| formula | space group | case | theory | remark | result | experiment |
|---|---|---|---|---|---|---|
| zinc-blende gallium antimonide | - | -1.6% biaxial strain in the (001) plane | LDA+SOC | - | theoretical band gap 0.00 eV | unstrained GaSb (sphalerite, F-43m): band gap = 0.72 eV |
| SnGe4SiN8 | Pm | +3.6% shear strain between [100] and [010] | r2SCAN | - | electron effective mass 0.27 m_e | - |
| PbSnO3 | C2/m | at 6 GPa | PET-OMAD-S (machine-learned potential) | - | volume 14.1 Å³/atom | PbSnO3 (Fd-3m) at ambient pressure: volume = 15.39 Å³/atom (diffraction) |
| Mo2IrAg2Pt3 | Pmm2 | -1% uniaxial strain along [001] | r2SCAN | - | longest distance from Pt to its first shell of neighbours 2.835 Å; mean transverse strain 0.324 % | - |
| chalcopyrite CdSiAs2 | I-42d | +1% uniaxial strain along [001] | PBEsol | - | electron effective mass 0.05 m_e | - |
| MgCd3S4 | R3m | - | GW (G₀W₀@r2SCAN) | - | theoretical smallest direct gap 2.592 eV | - |
| PbPd7 | Fm-3m | at 2 GPa | BEEF-vdW | - | theoretical band gap 0.00 eV | - |
| CuSiP2 | I-42d | - | PBEsol | - | volume 17.6 Å³/atom | - |
| RbHg2GaTe4 | I222 | - | HSE06 | - | theoretical band gap 1.92 eV | - |
| iron chromium sulfide (FeCr2S4) | Fd-3m | +0.5% uniaxial strain along [001] | r2SCAN | - | magnetic moment 0.29 μB/atom | FeCr2S4 (Fd-3m): net moment = 0.269 μB/atom (at 4.2 K, by magnetometry, on a single crystal) |
| Ga4SbSe3 | I4/mmm | - | r2SCAN+SOC | - | formation energy -0.31 eV/atom | - |
| Pd6FeHf | P4/mmm | -2.4% biaxial strain in the (001) plane | LDA | - | volume 14.1 Å³/atom | - |
| Cu2SnSiP4 | Ama2 | - | N12 | doubtful: the average over energy may be far from the value at the Fermi level itself, and can even change the other way | density of states within about 0.4 eV of the Fermi level 0.351 states/eV per atom | - |
| ZnCd6S2Se5 | R3m | -1.2% biaxial strain in the (0001) plane | r2SCAN | - | theoretical band gap 1.07 eV | - |
| Cr3WP6Sb2 | Cm | - | SevenNet-l3i5 (machine-learned potential) | - | volume 15.2 Å³/atom | - |
| VNbO4 | C2/c | - | PET-OMat-S (machine-learned potential) | - | energy relative to the P-421m structure 69.41 meV/atom | - |
| In6Pd | P4/mmm | - | LDA | - | theoretical band gap 0.00 eV | - |
| Ta4IrZn3 | Pmmm | - | HISS | - | bulk modulus 200 GPa | - |
| germanium monosulfide (GeS) | Imma | at 1.5 GPa | rev-vdW-DF2 | - | density of states within about 0.2 eV of the Fermi level 0.067 states/eV per atom | - |
| Zn6S2Te3Se | P1 | - | PBEsol | - | volume 23.8 Å³/atom | - |
| MgB2GeO6 | R-3 | - | evGW0@r2SCAN | - | theoretical smallest direct gap 8.163 eV | - |
| Al2GaC | P63/mmc | - | MACE-MPA-0 (machine-learned potential) | - | elastic constant C44 14.60 GPa; Poisson's ratio (Hill average) 0.310 | - |
| Cu2ZnSiS2Se2 | Fmm2 | at 12 GPa | HLE16 | doubtful | electron effective mass 0.30 m_e | - |
| Co6Li2CdSi3 | Cmmm | on the lattice of Co6Zn2CdSi3 | HISS | - | spin polarisation near the Fermi level -1.61 %; largest spin moment on one atom 1.403 μB | - |